Measurements on FeNi3 (Pm-3m) find an ordered moment of 2.97 μB (Cu3Au type (L1_2), for Fe, 298 K, neutron diffraction and magnetization).
Q: What does r²SCAN give for L12 FeNi3 in Pm-3m?
A: The density of states within about 0.2 eV of the Fermi level is 0.594 states/eV per atom, the mean Fermi velocity is 3.891 10⁵ m/s, the spin polarisation near the Fermi level is -58.01 % and the largest spin moment on one atom is 3.163 μB.

Task: estimate the HSEsol result for a 2D slab of InSbSeTe2 (fixed BiSbSeTe2 cell) (remark: doubtful).
Answer: electron affinity 4.92 eV

Q: What does GGA-PBEsol give for HfCu in Pm-3m?
A: The energy of formation is -0.10 eV per atom.

In experiments on GaN (P63mc) at ambient pressure, the volume is 11.52 Å³/atom (diffraction).
Q: What does PET-OMat-S (machine-learned potential) give for wurtzite gallium mononitride (at 6 gigapascals)?
A: The volume is 11.4 Å³ per atom.

Task: estimate the rev-vdW-DF2 result for Hf3Te4 in R-3m (+0.75% isotropic strain within the (0001) plane).
Answer: density of states within about 0.2 eV of the Fermi level 0.764 states/eV per atom

Q: What does GGA-PBE give for ZrSiC2 in P63mc?
A: The lattice constant a is 3.314 Å, the lattice constant c is 11.29 Å, the density is 4.434 g/cm³ and the mean distance to the nearest neighbour is 1.984 Å.

Task: estimate the r²SCAN result for Cu4Ni3 in I4/mmm (at 12 gigapascals).
Answer: net moment 0.15 μB per atom

Task: estimate the GGA-PBE result for VZrN2 in Pmmm ([001], [010] shear strain component = +2.25%).
Answer: net moment 0.00 μB per atom

Q: What does rSCAN give for RhNiCu in I4mm?
A: The density of states within about 0.2 eV of the Fermi level is 0.937 states/eV per atom, the mean Fermi velocity is 3.575 10⁵ m/s, the spin polarisation near the Fermi level is -58.29 % and the largest spin moment on one atom is 0.835 μB.

As measured, CuCl (F-43m) has a hole mass of 2 m_e (from emission band temperature shift, exciton-electron collision emission).
Task: estimate the LDA result for zinc blende copper monochloride in F-43m.
Answer: hole mass (harmonic mean over directions) 0.643 m_e

Task: estimate the GGA-PBEsol result for a 2D slab of cadmium monoxide (CdO).
Answer: work function 4.15 eV

Q: What does PBE+U give for RbCrGeO4 in P63?
A: The largest spin moment on one atom is 2.850 μB.

Task: estimate the GGA-PBE result for ordered Sc0.6Al0.4N in R-3m (-4.5% isotropic strain within the (0001) plane).
Answer: energy relative to the unstrained cell 75.14 meV/atom and mean in-plane stress, positive in tension -28.13 GPa

Task: estimate the GGA-PBE result for ordered Cd0.2Zn0.8Se in I-4m2 (+2.4% isotropic strain within the (001) plane).
Answer: lattice constant a 4.210 Å, lattice constant c 28.45 Å, density 5.063 g/cm³, mean distance to the nearest neighbour 2.525 Å, shortest distance from Cd to its first shell of neighbours 2.669 Å and longest distance from Cd to its first shell of neighbours 2.669 Å

Q: What does WC give for CoIr2Ru in C2/m (+0.8% isotropic strain within the (001) plane)?
A: The net moment is 0.33 μB per atom.

Q: What does HSE06@PBE give for ordered Hf0.75Zr0.25Se2 in C2/m (remark: doubtful: the step to a band edge, which was taken from another method's bands, may not hold here)?
A: The theoretical smallest direct gap is 1.089 eV.

Experimentally, SiO2 (amorphous) has an electron mass of 0.5 m_e (film, tunnelling effective mass, thermally grown thin oxide, Fowler-Nordheim tunnelling).
Task: estimate the PBE+D3(BJ) result for SiO2 in Fd-3m (+1.2% uniaxial strain along [001]).
Answer: mean electron mass 0.59 electron masses

Q: What does GGA-PBEsol give for Ga2S2Se in Imm2?
A: The volume is 22.1 Å³ per atom.

Task: estimate the r²SCAN result for Sn3V2S2Se8 in P3m1.
Answer: theoretical band gap 0.00 eV

Task: estimate the MACE-MPA-0 (machine-learned potential) result for MgZn3F8 in Immm.
Answer: shear modulus (Hill average) 41.16 GPa, Young's modulus (Hill average) 107.6 GPa, Poisson's ratio (Hill average) 0.307, longitudinal speed of sound in a polycrystal 5.883 km/s, transverse speed of sound in a polycrystal 3.103 km/s and elastic Debye temperature 450.4 K

Task: estimate the GFN1-xTB (tight binding) result for spinel MgGa2O4 in Fd-3m.
Answer: volume 11.0 Å³ per atom

Task: estimate the GGA-PBEsol result for ZrHfSi2O8 in P2.
Answer: volume 9.9 Å³ per atom

Q: What does SCAN give for AlBP2 in Pmma (remark: doubtful: it includes the strain energy of another functional's geometry)?
A: The energy of formation is 0.07 eV per atom.

Task: estimate the PBE+D3(BJ) result for Mo2Se3Te in P3m1 (-0.5% biaxial strain in the (0001) plane) (remark: doubtful).
Answer: static permittivity 16.4